First-principles data

At the r²SCAN level, columbite FeNb2O6 (remark: the magnetic order is undecided) shows a largest atomic magnetic moment of 3.43 μ_B, a magnetisation μ_0M of 0.45 T and a min(E_non-FM) − E_FM of 0.0 meV per magnetic atom. In experiments on it, the ordered moment is 3.87 μB (for Fe, 4.2 K).
At the r²SCAN level, Pb5Zr2Ti3O15 [Pmm2, orthorhombic] shows a calculated density of 7.77 g cm⁻³, a ΔE vs. competing phases of 26 meV/atom and a cohesive energy E_c of 5.87 eV atom⁻¹.
At the r²SCAN level, CaPdCu [Pnma, orthorhombic] shows a volume per atom of 19.0 Å³ per atom.
According to a hydrogen-like model (on r2SCAN+rVV10's band mass), Hg_i in ordered Hg0.75Cd0.25Se [Pmn2_1, orthorhombic] (remark: a hydrogen-like estimate) has a HSE06 donor charge transition level below the conduction band minimum of 0.00 eV and a HSE06 depth of the defect's deepest level from the nearer band edge of 0.01 eV.
According to r²SCAN, Heusler ScCu2In [Fm-3m, cubic] has a volume per atom of 16.1 Å³ per atom. In the lab, it shows a volume of 16.09 Å³/atom (diffraction).
According to r²SCAN, interstitial C in delafossite YCuO2 [R-3m] has a change in total magnetic moment of the cell on adding one C atom of 2 μ_B.
At the r²SCAN level, Zr4Cu2N [Fd-3m, cubic] shows a calculated density of 7.24 g cm⁻³, a ΔE vs. competing phases of -1 meV/atom, a cohesive energy E_c of 5.76 eV atom⁻¹ and an electronic DOS g(E_F) of 0.70 per eV per atom.
According to HSE, Na2Ba2Mg15 [R-3m, rhombohedral] has a computed bandgap energy of 0.00 eV.
According to RPBE, the (010) facet of MnCo6Al5 [Cmmm, orthorhombic] has a hydrogen adsorption energy calculated with the RPBE functional of -0.54 eV.
According to r²SCAN, AlZr4N3 [P63/mmc] has a G of 123 GPa and a Young's modulus of 304 GPa.
At the HSEsol level, PbHg7Zn24S32 [Cm, monoclinic] shows a volume per atom of 20.8 Å³ per atom.
At the an optimally tuned hybrid with spin-orbit coupling level, Lu4Hf3O12 [P-1, triclinic] shows a computed bandgap energy of 6.97 eV.
At the r²SCAN level, Co2PdSe4 [Fd-3m, cubic] shows a magnetic moment of 0.00 μB/atom.
According to r²SCAN, Mg3InGaO6 [R3m, rhombohedral] has a heat of formation of -2.48 eV atom⁻¹.
According to r2SCANh, Mo11RhSi24 [P1] has a heat of formation of -0.43 eV atom⁻¹.
According to r2SCAN+rVV10, PbY4Te3 [I4/mmm, tetragonal] has a G of 37 GPa and a Young's modulus of 92 GPa.
According to r2SCAN+rVV10, the (103) surface of HgGa2Te4 [I-42m] has a γ_surf of 0.39 J/m^2.
At the r2SCAN+rVV10 level, LiScSb [P4/nmm, tetragonal] (remark: the magnetic order is undecided) shows a largest atomic magnetic moment of 0.45 μ_B, a magnetisation μ_0M of 0.12 T, a magnitude of the spin polarisation P at the Fermi energy of 34 % and a min(E_non-FM) − E_FM of 2 meV per magnetic atom.
According to r2SCAN+rVV10, the (11-22) facet of Hf6CO [P-31c, trigonal] has a γ_surf of 2.35 J/m^2.
At the r²SCAN level, Mg14ZnAl [P-6m2] shows a calculated density of 2.10 g cm⁻³, a ΔE vs. competing phases of 29 meV/atom, a cohesive energy E_c of 1.80 eV atom⁻¹ and an electronic DOS g(E_F) of 0.36 per eV per atom.
According to r²SCAN, BaCdO2 [P3_121, trigonal] has a bulk modulus B_0 of 75 GPa.
According to r²SCAN, the (101) facet of CoIr [Pmma, orthorhombic] has a work function Φ of 4.74 eV.
According to r²SCAN, a neutral N vacancy in Zr8O2N3 [R-3m] has a change in net magnetic moment per vacancy of 0.00 μ_B.
According to r²SCAN, the (131) surface of Hf2CuSi4 [Cmcm] has a γ_surf of 1.90 J/m^2.